DFT results

Crystal & Space group & Case & measured & Functional & Remark & E$_{vac}$ − E$_{CBM}$ [eV] \\
\hline
molysite (FeCl3) & R-3 & sheet, 3 layers & - & DFT (LDA) & not the ground state & 6.89 \\
In$_{3}$GaAlSb$_{5}$ & R3m, #160 & (11$\bar{2}$0) surface, 6.8 Å thick film & - & DFT-PBE & - & 4.45 \\
GeSiCSn & R3m, #160 & (11$\bar{2}$0) surface, 7.5 Å thick film & - & DFT-PBEsol & - & 4.38 \\
CsLuS2 & P63/mmc & (11-20) surface, 5.9 Å film & - & PBEsol+D3 & - & 1.73 \\
zinc blende Si$_{0.5}$Ge$_{0.5}$ & F$\bar{4}$3m, #216 & (1 1 0) surface, 5.9 Å film with H-terminated surfaces & - & DFT-PBEsol & - & 3.25 \\
CdI2-type GeI2 & P-3m1 & sheet, 2 layers & - & rev-vdW-DF2 & - & 3.99 \\
gallium(III) arsenide (GaAs) & - & slab cut parallel to the (110) plane, ≈10-Å-thick layer & - & DFT-PBE & - & 4.08 \\
ordered Ga$_{0.5}$Al$_{0.5}$N & Pmn2$_{1}$, #31 & (1 0 0) surface, 6.3 Å thick film & - & DFT-PBE & - & 3.64 \\
alpha-magnesium dichloride & - & two-dimensional structure, 1L nanosheet & - & DFT (LDA) & - & 2.58 \\
SnBiSbSe$_{4}$ & R3m, #160 & two-dimensional structure, 1L nanosheet & - & r2SCAN+rVV10 & doubtful & 4.98 \\
epsilon-InSe & P-6m2 & sheet, 2 layers & InSe (layered, R3m): electron affinity = 4.45 eV (few layers) & DFT (LDA) & - & 5.01 \\
hexagonal yttrium(III) oxide & P$\bar{3}$m1, #164 & (0001) surface, 11.6 Å thick film & Y2O3 (Ia-3): electron affinity = 1.84 eV & MS2 & - & 2.02 \\
SnSSe & P3m1, #156 & two-dimensional structure, 3 monolayers & - & DFT (LDA) & doubtful & 5.57 \\
Al$_{3}$PAsSb & Cm, #8 & (0 1 0) surface, 4.1 Å thick film & - & HSE06@PBE & - & 3.43 \\
tetragonal SiS2 & I-42d & (110) surface, 13.4 Å film & - & PBE+D3 & - & 4.30 \\
Mg5S4Te & I-4m2 & (100) surface, 6.2 Å film & - & DFT-HSE06 & - & 2.85 \\